First-principles data

| compound | symmetry | lab value | method | result |
|---|---|---|---|---|
| Hf1 N1 Zr2 | C222₁, #20 | - | r2SCAN | heat of formation -1.05 eV atom⁻¹ |
| Magnéli phase V₅O₉ | - | - | r²SCANh | net magnetization 0.50 Bohr magnetons per atom |
| Hg1 S3 Zn2 | Fdd2, #43 | - | r²SCANh | total (electronic + ionic) dielectric constant 11.1 |
| tetragonal BaO₂ | - | volume 16.33 Å³/atom (diffraction) | r²SCAN0 | cell volume per atom 16.4 Å^3/atom |